First-principles data

tetragonal Ga<sub>2</sub>Sb<sub>4</sub>SiZn (P-42m)
functional: HSE06+D3
calculated band gap: 0.3 eV

tetragonal AsInY<sub>2</sub> (I4<sub>1</sub>/amd)
functional: DFT-r2SCAN
volumetric mass density: 5.57 g/cm³
formation energy ΔE<sub>cp</sub> relative to the most competing phases: 257 meV/atom
cohesive energy per atom: 4.34 eV atom⁻¹
DOS(E<sub>F</sub>): 0.68 per eV per atom

Cs3Li3As2 (P-3m1)
functional: DFT-HSE06
calculated smallest valence-to-conduction band separation at the same k-point: 2.01 eV

tetragonal IrLiO<sub>4</sub>Si (P4<sub>1</sub>22)
functional: DFT-r2SCAN
volumetric mass density: 6.99 g/cm³
formation energy ΔE<sub>cp</sub> relative to the most competing phases: 143 meV/atom
cohesive energy per atom: 5.52 eV atom⁻¹

tetragonal CrNi<sub>2</sub>O<sub>5</sub> (I4<sub>1</sub>/amd), element: Ni
functional: PBEsol+U+V
average linear-response Hubbard U: 8.37 eV
metal–ligand Hubbard ⟨V⟩ (LR): 1.14 eV
PBEsol+U+V d-orbital weight at the VBM: 16 %

alpha-SeSn
functional: DD-RSH-CAM with spin-orbit coupling
offset of the lowest direct gap above the band gap calculated with DD-RSH-CAM: 0.05 eV

orthorhombic CsF<sub>4</sub>Ti (Pmna)
functional: r2SCAN+U
heat of formation: -3.5 eV atom⁻¹

orthorhombic IrPSe (Pca2<sub>1</sub>)
functional: DFT-r2SCAN
V/N: 17 Å^3/atom

trigonal CdF<sub>6</sub>MoNa (P-31c)
functional: r2SCAN+U
V/N: 14 Å^3/atom

orthorhombic Cu<sub>3</sub>O<sub>8</sub>Pd<sub>4</sub> (Immm)
functional: DFT-r2SCAN
net magnetization: 0.1 μ_B/atom

tetragonal ClF<sub>4</sub>LaRb<sub>2</sub> (P4/mmm)
functional: DFT-r2SCAN
heat of formation: -3.5 eV atom⁻¹

cubic FeGeMnV (F-43m)
functional: DFT-r2SCAN
heat of formation: -0.1 eV atom⁻¹

monoclinic Ca<sub>2</sub>MnO<sub>6</sub>Te (P2<sub>1</sub>/c)
functional: DFT-HSE06
V/N: 12 Å^3/atom

double perovskite Cl<sub>6</sub>Cs<sub>2</sub>NaY
functional: DFT-PBE
heat of formation: -2.2 eV atom⁻¹
measured: formation enthalpy -2400 kJ/mol (ideal cryolite (elpasolite), cubic, single crystal, 298 K, solution calorimetry with thermochemical cycle)

TeO3 (R-3c)
functional: DFT-r2SCAN
net magnetization: 0.0 μ_B/atom

trigonal Fe<sub>2</sub>O<sub>3</sub> (P-31c)
functional: DFT-HSE06
largest site-resolved magnetic moment: 4.03 μ_B
magnetisation μ<sub>0M</sub>: 0.00 T
energy advantage of parallel spin alignment over the best alternative arrangement: -247 meV per magnetic atom
measured: Fe2O3 (α, R-3c): ordered moment 4.9 μB (for Fe); Fe2O3 (γ, spinel, Fd-3m): saturation magnetisation 0.5 T

triclinic Li<sub>2</sub>O<sub>6</sub>TeV (P1)
functional: r2SCAN+U
volumetric mass density: 4.49 g/cm³
formation energy ΔE<sub>cp</sub> relative to the most competing phases: 27 meV/atom

LiPdSn4 (I4/mcm)
functional: DFT-r2SCAN
heat of formation: -0.2 eV atom⁻¹

trigonal ClCu (P-3)
functional: DFT-r2SCAN
volumetric mass density: 4.03 g/cm³
cohesive energy per atom: 3.17 eV atom⁻¹
measured: ClCu (F-43m): cohesive energy 596 kJ/mol (heats of formation); ClCu (phase not stated): density 4.14 g/cm³ (cubic crystals)

rhombohedral F<sub>6</sub>NaSb (R-3)
functional: DFT-r2SCAN
shear modulus μ: 9.5 GPa
Young's modulus: 21 GPa

orthorhombic CdP<sub>2</sub>
functional: DFT-HSE06
calculated band gap: 2.1 eV
measured: CdP2 (phase not stated): band gap 2.02 eV

trigonal Al<sub>2</sub>Li<sub>13</sub>Si<sub>3</sub> (P-3m1)
functional: DFT-PBE
heat of formation: -0.2 eV atom⁻¹

monoclinic CoNaO<sub>4</sub>P (P2<sub>1</sub>)
functional: DFT-PBE
V/N: 14 Å^3/atom
measured: CoNaO4P (P21/c): volume 13.75 Å³/atom (150 K, diffraction)

trigonal Co<sub>2</sub>Na<sub>2</sub>Ni<sub>5</sub>O<sub>14</sub> (P-3)
functional: r2SCAN+rVV10
K<sub>0</sub>: 88 GPa

monoclinic MoO<sub>7</sub>P<sub>2</sub> (P2<sub>1</sub>)
functional: r2SCAN+U
largest site-resolved magnetic moment: 1.14 μ_B
magnetisation μ<sub>0M</sub>: 0.17 T
energy advantage of parallel spin alignment over the best alternative arrangement: 1 meV per magnetic atom

tetragonal Cu<sub>2</sub>MnSe<sub>4</sub>Si (I-42m)
functional: r2SCAN+rVV10
largest site-resolved magnetic moment: 4.26 μ_B
magnetisation μ<sub>0M</sub>: 0.00 T
energy advantage of parallel spin alignment over the best alternative arrangement: -7.3 meV per magnetic atom

monoclinic MnO<sub>8</sub>Tc<sub>2</sub> (C2/c)
functional: DFT-r2SCAN
largest site-resolved magnetic moment: 4.02 μ_B
magnetisation μ<sub>0M</sub>: 0.00 T
energy advantage of parallel spin alignment over the best alternative arrangement: -12 meV per magnetic atom

triclinic Mn<sub>3</sub>O<sub>10</sub>P<sub>2</sub> (P-1)
functional: r2SCAN+U
V/N: 11 Å^3/atom

monoclinic Ag<sub>2</sub>CsSe<sub>2</sub>Tl (P2<sub>1</sub>/m)
functional: r2SCAN+rVV10
V/N: 28 Å^3/atom

ThCuGa (P63/mmc)
functional: DFT-r2SCAN
net magnetization: 0.0 μ_B/atom

Ta2Co5B2P (P4/mbm)
functional: DFT-r2SCAN
largest site-resolved magnetic moment: 1.14 μ_B
magnetisation μ<sub>0M</sub>: 0.65 T
abs(P(E<sub>F</sub>)): 71 %
energy advantage of parallel spin alignment over the best alternative arrangement: 26 meV per magnetic atom

CoPtF6 (R-3)
functional: DFT-r2SCAN
net magnetization: 0.4 μ_B/atom